First-principles data

Crystal & Symmetry & Case & Theory & Remark & Result & observed \\
\hline
ordered Cd$_{0.6}$Zn$_{0.4}$S$_{0.6}$Se$_{0.4}$ & Cm, No. 8 & +2.25% [001] uniaxial strain & MS2 & - & theoretical E$_{gap}$ 1.28 eV & - \\
SnW$_2$S$_6$ & P3m1, No. 156 & - & PBE+D3(BJ) & - & lattice parameter a 3.293 Å; lattice constant c 18.00 Å; volumetric mass density 6.667 g cm⁻³; mean nearest-neighbour distance 2.466 Å; distance from sulfur to the closest atom in its first coordination shell 2.437 Å; maximum first-shell bond length around sulfur 2.523 Å & - \\
Hf$_3$SeS$_5$ & - & isolated sheet & DFT-PBE & - & electron affinity 5.06 eV & - \\
Hf5SiN8 & R-3m & - & vdW-DF-cx & doubtful & hole conductivity effective mass (directional harmonic mean) 0.611 m0 & - \\
Al$_2$In$_3$NSb$_4$ & R3m, No. 160 & - & PET-OMat-S (machine-learned potential) & - & bulk modulus K 44 GPa & - \\
ordered In$_{0.5}$GaAl$_{0.5}$O$_3$ & R3, No. 146 & -1.5% [1-100] uniaxial strain & HSE06@PBE & - & theoretical direct band gap 4.182 eV & - \\
Dion–Jacobson layered perovskite Nb$_3$Ca$_2$CsO$_{10}$ & P4/mmm, No. 123 & - & DFT-r2SCAN & - & volume 14.6 Å³ per atom & - \\
3R-molybdenum disulfide & R3m, No. 160 & - & r2SCAN+rVV10 & - & volume 18.0 Å³ per atom & volume 17.68 Å³/atom (diffraction) \\
gallium(II) sulfide & P-6m2, No. 187 & +3% biaxial strain parallel to (0001) & r2SCAN+D3(BJ) & - & volume 22.5 Å³ per atom & unstrained GaS (P63/mmc): volume 21.57 Å³/atom (diffraction) \\
ordered Mg$_{0.5}$Zn$_{0.5}$GeO$_3$ & Cm, No. 8 & - & DFT-r2SCAN & - & theoretical direct band gap 2.435 eV & - \\
MgZnO2 & Cm & at 6 GPa & DFT-PBEsol & - & volume 11.4 Å³ per atom & - \\
In$_{10}$CdCa & P6/mmm, No. 191 & - & PET-OMAD-S (machine-learned potential) & - & lowest zone-centre optic mode frequency (negative when imaginary) -45.78 cm^-1 & - \\